Crystal & Symmetry & Case & Theory & Remark & Result & measured \\
\hline
VAsO5 & P4/nmm & - & vdW-DF2 & - & theoretical smallest direct gap 1.725 eV & - \\
Sr4S3Se & Pm-3m & - & hybrid DFT (HSE06) & - & theoretical band gap 3.4 eV & - \\
tetragonal LiAgB$_{2}$O$_{4}$ & I-4, tetragonal & - & DFT-PBEsol & - & static dielectric constant 13 & - \\
cubic LuNbAl$_{4}$ & F-43m, cubic & - & MACE-MPA-0 (machine-learned potential) & - & lowest optical phonon at the zone centre (negative if imaginary) 101.4 cm⁻¹ & - \\
tetragonal Zn$_{4}$InHg$_{3}$Al$_{4}$ & I4mm, tetragonal & - & HSEsol+SOC & - & theoretical band gap 0.0 eV & - \\
SrMgAu2Al2 & P-3m1 & - & DFT (r2SCAN) & - & density 7.141 g/cm³; mean distance to the nearest neighbour 2.785 Å; lattice constant a 4.459 Å; lattice constant c 7.560 Å; mean distance from the Al site to its 7 nearest neighbours 2.759 Å & - \\
rhombohedral Ga$_{7}$P$_{2}$As$_{3}$Sb$_{2}$ & R3m, rhombohedral & - & DFT-PBEsol & - & elastic constant C44 35.05 GPa; Poisson's ratio (Hill average) 0.257; Vickers hardness (empirical estimate) 5.740 GPa; longitudinal speed of sound in a polycrystal 4.756 km/s; transverse speed of sound in a polycrystal 2.722 km/s; elastic Debye temperature 314.1 K & - \\
monoclinic InSbSTe$_{2}$ & C2/m, monoclinic & - & rVV10 & doubtful: the gap is so narrow that the bands may be inverted & mean electron effective mass 0.26 m_e & - \\
orthorhombic Ca$_{3}$GeF$_{2}$ & Cmcm, orthorhombic & constrained to the Ca$_{3}$SnF$_{2}$ lattice & hybrid DFT (HSE06) & - & theoretical band gap 1.1 eV & - \\
In4AlAs2P3 & Imm2 & - & DFT (r2SCAN) & - & volume 26 Å³/atom & - \\
hexagonal LiIO$_{3}$ & P6$_{3}$, hexagonal & - & DFT-PBEsol & - & theoretical band gap 3.4 eV & band gap = 4.43 eV (experimental indirect gap at room temperature) \\
CaScNi2Ga2 & P-3m1 & - & HISS & without LO-TO splitting & highest zone-center phonon frequency 256 cm-1 & - \\
ilmenite-type CdSnO$_{3}$ & - & +2.4% isotropic strain within the (10-10) plane & RS-DDH & - & theoretical band gap 3.1 eV & unstrained CdSnO3 (ilmenite, R-3): band gap = 3.07 eV \\
Au3Ag2 & C2/m & +2.4% biaxial strain in the (001) plane & SevenNet-l3i5 (machine-learned potential) & without LO-TO splitting & highest zone-center phonon frequency 135 cm-1 & - \\
triclinic Ba$_{4}$Y$_{3}$BiO$_{10}$ & P1, triclinic & - & DFT-PBEsol & - & static dielectric constant 14 & - \\
TaPt2S3Se3 & P3m1 & -0.8% uniaxial strain along [1-100] & HSE06+D3(BJ) & - & volume 19 Å³/atom & - \\
rhombohedral YInS$_{2}$ & R-3m, rhombohedral & - & SOGGA & - & volume 24 Å³/atom & - \\
MgCd2WO6 & R3 & - & DD-RSH-CAM & - & theoretical band gap 5.1 eV & - \\
VTe2 & P-6m2 & - & rVV10 & - & theoretical band gap 0.0 eV & - \\
monoclinic ZrMo$_{2}$O$_{8}$ & C2/m, monoclinic & [100], [010] shear strain component = +1.12% & r2SCAN+D3(BJ) & without LO-TO splitting & highest zone-center phonon frequency 998 cm-1 & - \\
monoclinic RbKTe$_{5}$ & Cm, monoclinic & - & DFT-PBEsol & - & bulk modulus 20 GPa & - \\
cubic CuSnBi & F-43m, cubic & at a pressure of 3 GPa & GAM & - & lowest optical phonon at the zone centre (negative if imaginary) 89.24 cm⁻¹ & - \\
SrSnC & P4/nmm & - & PET-OMAD-S (machine-learned potential) & - & elastic constant C44 31.20 GPa; Poisson's ratio (Hill average) 0.220; longitudinal speed of sound in a polycrystal 4.130 km/s; transverse speed of sound in a polycrystal 2.474 km/s; elastic Debye temperature 288.3 K & - \\
trigonal NbW$_{3}$TiC$_{5}$ & P3m1, trigonal & - & WC & doubtful: it includes the strain energy of another functional's geometry & formation energy -0.2 eV/atom & - \\
orthorhombic SnGe$_{3}$O$_{8}$ & Immm, orthorhombic & - & DD-RSH-CAM & - & theoretical band gap 4.8 eV & - \\
hexagonal RbLaO$_{2}$ & P6$_{3}$/mmc, hexagonal & - & DFT (r2SCAN) & - & hole mass (harmonic mean over directions) 1.627 m_e & - \\
trigonal HfZr$_{3}$Se$_{6}$Te$_{2}$ & P3m1, trigonal & -0.75% isotropic strain within the (0001) plane & r2SCAN+D3(BJ) & - & lowest optical phonon at the zone centre (negative if imaginary) 15.77 cm⁻¹ & - \\
monoclinic Ti$_{2}$TaW$_{5}$ & C2/m, monoclinic & - & DFT-PBEsol & - & volume 16 Å³/atom & - \\
tetragonal Ag$_{2}$TeBr$_{4}$I$_{2}$ & I4/m, tetragonal & - & hybrid DFT (HSE06) & - & theoretical smallest direct gap 1.295 eV & - \\
alpha-Sr2VO4 & I4/mmm & +2.4% biaxial strain in the (100) plane & r2SCAN+D3(BJ)-ATM & - & volume 13 Å³/atom & unstrained Sr2VO4 (I4/mmm): volume = 13.22 Å³/atom (diffraction) \\
monoclinic MgZnHfTiN$_{4}$ & P2/m, monoclinic & - & DFT (LDA) & doubtful & hole mass (harmonic mean over directions) 0.757 m_e & - \\
tetragonal Ti$_{3}$Pt$_{4}$ & I4/mmm, tetragonal & -0.8% uniaxial strain parallel to [100] & PET-MAD-S 1.6 (machine-learned potential) & - & volume 16 Å³/atom & - \\